Computed values

Pb6SSeTe4 in P3m1
functional: hybrid DFT (HSE06)
calculated band gap: 1.08 eV

rhombohedral MgHg6Te7 in R3m
functional: DFT (PBEsol)
calculated band gap: 0.00 eV

GeSeS in P2/m
functional: MGGAC
calculated band gap: 0.67 eV

trigonal Tl4Bi in P-3m1
functional: r2SCAN+SOC
calculated band gap: 0.00 eV

BaPtInSn2 in Imm2, +1.6% biaxial strain in the (001) plane, other dimensions held
functional: hybrid DFT (HSE06)
calculated band gap: 0.00 eV

ZrSe2Br2 in C2/m, -3.6% biaxial strain in the (001) plane, other dimensions held
functional: HSE06+D3
calculated band gap: 2.05 eV

Mo3Se4TeS in Cm
functional: optB88-vdW
remark: doubtful: the gap is so narrow that the bands may be crossed or inverted
calculated band gap: 0.10 eV

trigonal CsScCdI6 in P312
functional: evGW0@r2SCAN
calculated band gap: 4.78 eV

Ga2Al2B3P7 in I-4m2
functional: hybrid DFT (HSE06)
calculated band gap: 1.42 eV

orthorhombic NbVO5 in Ama2, +1.2% isotropic strain within the (001) plane
functional: hybrid DFT (HSE06)
calculated band gap: 3.47 eV

orthorhombic WVCSi in Pmm2
functional: LDA+SOC
calculated band gap: 0.00 eV

Zn2GaAl3O8 in R-3m, +1.2% biaxial strain in the (0001) plane
functional: B3PW91
calculated band gap: 5.61 eV

4H-Ge, -2.4% strain applied along the [11-20] axis
functional: DFT (LDA)
calculated band gap: 0.00 eV

rhombohedral Hg4CdS5 in R3m
functional: DFT (r2SCAN)
remark: doubtful: the gap is so narrow that the bands may be crossed or inverted
calculated band gap: 0.04 eV

ZnTeO4 in P2/c, +3.6% biaxial strain in the (010) plane
functional: DD-PBE0+SOC
calculated band gap: 3.15 eV

rhombohedral Cd4SSe3 in R3m, -1% isotropic strain within the (0001) plane
functional: r2SCAN+D3(BJ)
calculated band gap: 1.08 eV

KNa2Au3P2 in R-3m, +1.5% shear strain between [1-100] and [0001]
functional: r2SCAN+SOC
calculated band gap: 0.37 eV

KAg2SbSe4 in I-42m, -0.5% biaxial strain in the (100) plane
functional: HISS
calculated band gap: 1.51 eV

tetragonal MnFeAl2 in P4/mmm
functional: hybrid DFT (HSE06)
remark: doubtful: it relaxed to a cell whose proportions differ from the given one's by over 8%
calculated band gap: 0.00 eV

orthorhombic GaAl2P3 in Imm2, P = 8 GPa
functional: PBE0
calculated band gap: 2.77 eV

Ba4Ge3O10 in I4/mmm, +0.75% uniaxial strain along [110]
functional: LC-ωPBE
calculated band gap: 7.53 eV

tetragonal W2Mo2GeSi7 in P4mm
functional: HSE12
calculated band gap: 0.00 eV

trigonal Y2LuAuZn2 in P-3m1
functional: r2SCAN-L
calculated band gap: 0.00 eV

rhombohedral NaScTe2 in R-3m
functional: hybrid DFT (HSE06)
calculated band gap: 1.47 eV
measured: band gap = 1.2 eV (powder, optical absorption)